Calculated properties

| Compound | Space group | System | Functional | Remark | Result | measured |
|---|---|---|---|---|---|---|
| Mg4CuGa | I422 | at 8 GPa | r2SCAN | - | volume 16.8 Å³/atom | - |
| TlAlPAs | Pmm2 | - | MACE-MPA-0 (machine-learned potential) | - | lowest optical phonon at the zone centre (negative if imaginary) 30.76 cm⁻¹ | - |
| Cs4Cu2PBi | #38 | - | MACE-MPA-0 (machine-learned potential) | without LO-TO splitting | highest zone-center phonon 335 cm-1 | - |
| CoPd4Zn | #123 | - | PET-OMat-S (machine-learned potential) | - | elastic constant C44 85.15 GPa; Poisson's ratio (Hill average) 0.333; longitudinal speed of sound in a polycrystal 4.664 km/s; transverse speed of sound in a polycrystal 2.331 km/s; elastic Debye temperature 320.3 K | - |
| Cs3Na6SbAs2O12 | #23 | +3% shear strain between [010] and [001] | PET-OMAD-S (machine-learned potential) | - | energy relative to the unstrained cell 0.729 meV/atom; shear stress 0.459 GPa | - |
| Cr2TaNbC4 | #160 | R3m order with 20% unlike pairs | r2SCAN | - | volume 10.1 Å³/atom | - |
| ZrTeFI | #1 | - | HSE06+D3 | - | calculated band gap 1.48 eV | - |
| SiH3Cl | Cmc21 | - | HSE06+D3 | - | lattice constant a 7.132 Å; lattice constant b 5.632 Å; lattice constant c 8.449 Å; density 1.303 g/cm³; mean distance to the nearest neighbour 1.594 Å | - |
| RbInBiH | P3m1 | - | r2SCANh | doubtful | calculated band gap 0.68 eV | - |
| Ge6Si5C3 | Cm | +2% uniaxial strain along [001] | r2SCAN | - | lattice constant a 25.58 Å; lattice constant b 3.569 Å; lattice constant c 5.258 Å; density 4.322 g/cm³; mean distance to the nearest neighbour 2.075 Å; shortest distance from Si to its first shell of neighbours 1.917 Å | - |
| CdZrO3 | #148 | on the lattice of NiZrO3 | HSE06+BSE | - | refractive index at 589 nm with excitons 2.156 | - |
| cubic LaFeO3 | Pm-3m | - | LAK | - | density of states within about 0.2 eV of the Fermi level 0.235 states/eV per atom; spin polarisation near the Fermi level -21.54 %; largest spin moment on one atom 4.051 μB | LaFeO3 (Pnma): ordered moment = 4.65 μB (for Fe, 43 K, neutron powder diffraction) |
| Nb5Te2 | #139 | -1% biaxial strain in the (001) plane | vdW-DF-cx | - | density of states within about 0.2 eV of the Fermi level 0.847 states/eV per atom | - |
| MoCoNi2Si5 | #44 | -2% biaxial strain in the (100) plane | r2SCAN | - | volume 13.0 Å³/atom | - |
| Co10CuPd | #8 | - | r2SCAN | doubtful: it includes the strain energy of another functional's geometry | formation energy 0.06 eV/atom | - |
| NbMoRuCo | #216 | +1.2% uniaxial strain along [111] | AM05 | - | density of states within about 0.2 eV of the Fermi level 1.559 states/eV per atom; mean Fermi velocity 1.859 10⁵ m/s; spin polarisation near the Fermi level -28.92 %; largest spin moment on one atom 0.507 μB | - |
| VTi2C2 | #194 | - | MACE-MPA-0 (machine-learned potential) | - | elastic constant C11 306.9 GPa; elastic constant C12 89.32 GPa; elastic constant C13 34.12 GPa; elastic constant C33 262.2 GPa; elastic constant C44 -113.6 GPa | - |
| Au4Ga3Pb3 | P3m1 | - | revTPSS | doubtful: it includes the strain energy of another functional's geometry | formation energy -0.03 eV/atom | - |
| Sc3CoCd | P63/mmc | - | r2SCAN | - | formation energy -0.18 eV/atom | - |
| CdTiSeO6 | #163 | on the lattice of CdTiTeO6 | HSE06 | - | calculated band gap 3.04 eV | - |
| Sn5S2Se2Te | C2/m | on the lattice of Ge5S2Se2Te | PBEsol | - | calculated band gap 0.00 eV | - |
| HfCr3C2N2 | #166 | - | HISS | not the ground state; doubtful | volume 10.0 Å³/atom | - |
| Nb2Ga | #139 | - | r2SCAN | - | density of states within about 0.2 eV of the Fermi level 0.926 states/eV per atom; mean Fermi velocity 2.767 10⁵ m/s; shear modulus (Hill average) 66.66 GPa; Young's modulus (Hill average) 176.6 GPa; elastic constant C11 242.7 GPa; elastic constant C12 147.6 GPa | - |
| Li2HPS4 | #1 | -1% uniaxial strain along [100] | PBEsol+D3 | - | calculated smallest direct gap 2.546 eV | - |
| Mn2CoSi3 | #65 | - | PET-OMat-S (machine-learned potential) | not the ground state | bulk modulus 156 GPa | - |
| Fe6BSi2 | P-62m | - | PBEsol+SOC | - | magnetic moment 1.35 μB/atom | - |
| Be2Ge | #225 | - | r2SCAN | - | volume 12.8 Å³/atom | - |
| Ba2SrI6 | #189 | +0.8% uniaxial strain along [11-20] | HSE06 | - | volume 40.8 Å³/atom | - |
| NaLi2AgI4 | #39 | - | HSEsol | - | calculated band gap 3.89 eV | - |
| K3Tl2Br5 | I4/mmm | - | PBEsol | - | electron effective mass 0.37 m_e | - |
| Kr | Fm-3m | at 6 GPa | HSE06+D3 | - | volume 30.9 Å³/atom | - |
| Ti3Ru2Cu | #123 | +2.4% uniaxial strain along [001] | PET-MAD-S 1.6 (machine-learned potential) | - | energy relative to the unstrained cell 3.316 meV/atom; uniaxial stress, positive in tension 3.033 GPa | - |